| crystal | symmetry | expt. | method | bulk modulus [GPa] |
|---|---|---|---|---|
| CaV₂O₆ | C2/m | bulk modulus = 49.1 GPa (powder, high-pressure synchrotron X-ray diffraction) | r2SCAN+U | 34 |
| HfSi | Cmcm | - | DFT (r2SCAN) | 161 |
| Ca₄Bi₂O₉ | P3̄c1 | - | DFT (r2SCAN) | 110 |
| V36CrRh17C18 | P-6m2 | - | DFT (PBEsol) | 262 |
| Ti₆AlSn | P6̄m2 | - | r2SCAN+rVV10 | 126 |
| Hf₃Sn | I4/mmm | - | DFT (r2SCAN) | 118 |
| Sr2RhO4 | I4/mmm | - | DFT (r2SCAN) | 141 |
| ZrNiGe | Pnma | - | DFT (r2SCAN) | 163 |
| Ti₈Si | C2/m | - | DFT (PBEsol) | 127 |
| Cs3Ta(O2)4 | I-42m | - | r2SCAN+rVV10 | 35 |
| Ba₂CaMoO₆ | Fm3̄m | - | DFT (r2SCAN) | 123 |
| Mg5TeSe4 | I-4m2 | - | r2SCAN+rVV10 | 48 |
| LaMg2Sb2 | P-3m1 | - | r2SCAN+rVV10 | 54 |
| Sc₂TeS₂ | Fddd | - | DFT (r2SCAN) | 57 |
| PdSnSe₂ | C2/m | - | r2SCAN+rVV10 | 48 |
| ScHf2Ir3 | P4/mmm | - | DFT (r2SCAN) | 194 |
| Cu3ScO6 | P-3m1 | - | DFT (r2SCAN) | 132 |
| Sn₅O₆ | P2₁/c | - | r2SCAN+rVV10 | 34 |
| ZrRhP | Pnma | - | DFT (r2SCAN) | 210 |
| Ba₃RuO₇ | P4/mbm | - | DFT (r2SCAN) | 84 |
| LiBeBO3 | P-1 | - | r2SCAN+rVV10 | 108 |
| LiAg₇Cr₈Zr₈S₃₂ | Fmm2 | - | DFT (r2SCAN) | 77 |
| CaHg₃Sn | Pm3̄m | - | DFT (r2SCAN) | 44 |
| Ga2GeO5 | P-1 | - | r2SCAN+rVV10 | 161 |